Simulation summary

Compound & Symmetry & Case & Method & Result & experimental value \\
\hline
Ba3Sc2O5Cl2 & No. 139 & - & r2SCAN0 & ΔEf -3.43 eV/atom & - \\
Sr2ScReO6 & No. 87 & - & r²SCAN & ρ_calc 6.51 g/cm3; energy above the convex hull of competing phases -29 meV per atom; E_coh 6.17 eV/atom & - \\
BiB3O6 & No. 146 & - & r²SCAN & V/N 8.6 A^3/atom & BiB3O6 (C2): volume 11.13 Å³/atom (diffraction) \\
Y5S7 & No. 12 & - & r²SCAN & V/N 22.9 A^3/atom & - \\
Pt2GaI7 & I41 & - & HSE06 & calculated E_gap 1.73 eV & - \\
Mn(OH)Br & No. 156 & - & r2SCAN+rVV10 & maximum on-site magnetic moment 4.21 Bohr magnetons; spontaneous magnetization 0.00 T; FM stabilisation energy against the most favourable competing order -8.3 meV per magnetic atom & - \\
Hg2TiI6 & No. 2 & compare: mixture & RPBE & RPBE equilibrium volume 64.35 A^3/atom; RPBE enthalpy of formation ΔHf at 0 K -0.470 eV/atom & - \\
Ca2LuH7 & No. 156 & - & r2SCANh & calculated E_gap 0.63 eV & - \\
TaV2Re3 & No. 123 & spin-restricted & r²SCAN & V/N 14.6 A^3/atom & - \\
CrO3 & No. 2 & - & HSE06 & calculated Eg^dir 1.49 eV & CrO3 (Ama2): optical gap 2.0 eV (crystalline) \\
UMnCN & No. 62 & - & HSE06 & calculated E_gap 0.00 eV & - \\
Co3V2O8 & No. 166 & - & r2SCAN+U & maximum on-site magnetic moment 2.60 Bohr magnetons; spontaneous magnetization 0.73 T; FM stabilisation energy against the most favourable competing order 1 meV per magnetic atom & - \\
famatinite-type Cu3SbSe4 & - & - & GGA-PBE & net magnetization 0.00 Bohr magnetons per atom & - \\
NbNi7Te3 & No. 63 & - & r2SCAN+rVV10 & ρ_calc 8.04 g/cm3; energy above the convex hull of competing phases 45 meV per atom; E_coh 4.61 eV/atom; density of states at the Fermi level 0.57 per eV per atom & - \\
(C5H6S4Br)2(Br2)(Br3)2 & No. 2 & - & r2SCAN+D4 & ρ_calc 2.68 g/cm3; energy above the convex hull of competing phases 148 meV per atom & - \\
BaLaCuGaO5 & Cc & - & r²SCAN & shear modulus of elasticity 49 GPa; E 128 GPa & - \\
Ag3Mg8Al3S14 & P21 & compare: mixture & RPBE & RPBE equilibrium volume 23.57 A^3/atom; RPBE enthalpy of formation ΔHf at 0 K -1.108 eV/atom & - \\
Cr5F13 & C2/m & - & HSE06 & calculated Eg^dir 3.15 eV; ρ_calc 3.53 g/cm3 & - \\
WC & No. 166 & - & r²SCAN & ΔEf -0.12 eV/atom & WC (P-6m2): formation enthalpy -38 kJ/mol (298 K) \\
CaCo2O4 & No. 227 & - & r2SCAN+U & ΔEf -1.75 eV/atom & - \\
Rb2LiTl2Cl5 & No. 83 & - & r2SCAN+rVV10 & net magnetization 0.00 Bohr magnetons per atom & - \\
Ba2MnTeO6 & No. 225 & - & HSE06 & calculated Eg^dir 2.56 eV; ρ_calc 6.62 g/cm3; energy above the convex hull of competing phases -42 meV per atom & - \\
Pt3Si & No. 221 & - & r²SCAN & ΔEf -0.31 eV/atom & Pt3Si (phase not stated): formation enthalpy -211 kJ/mol (298 K) \\
TlBiSe2 & No. 194 & - & HSE06 & calculated Eg^dir 0.70 eV & - \\
BeP2O4F4 & P41212 & - & HSE06 & calculated E_gap 8.29 eV & - \\
CsBiF6 & No. 225 & - & r²SCAN & ρ_calc 3.04 g/cm3; energy above the convex hull of competing phases 38 meV per atom; E_coh 3.40 eV/atom & - \\
BaCu2Se2 & No. 140 & - & HSE06 & calculated Eg^dir 1.24 eV & BaCu2Se2 (Pnma): band gap 1.63 eV (diffuse reflectance) \\
KBaVO4 & No. 164 & - & r²SCAN & ρ_calc 3.87 g/cm3; energy above the convex hull of competing phases 74 meV per atom; E_coh 5.51 eV/atom & - \\
Tl2CuSbSe3 & No. 198 & - & r2SCAN+rVV10 & B0 34 GPa & - \\
ScMn6Ge6 & No. 191 & - & r²SCAN & ρ_calc 7.32 g/cm3; energy above the convex hull of competing phases 0 meV per atom; E_coh 3.88 eV/atom; density of states at the Fermi level 0.23 per eV per atom & - \\
SrCaF4 & No. 31 & - & r²SCAN & V/N 13.6 A^3/atom & - \\
KTl2MnCl5 & P4/mmm & - & r2SCAN+rVV10 & maximum on-site magnetic moment 4.30 Bohr magnetons; spontaneous magnetization 0.00 T; FM stabilisation energy against the most favourable competing order -73 meV per magnetic atom & - \\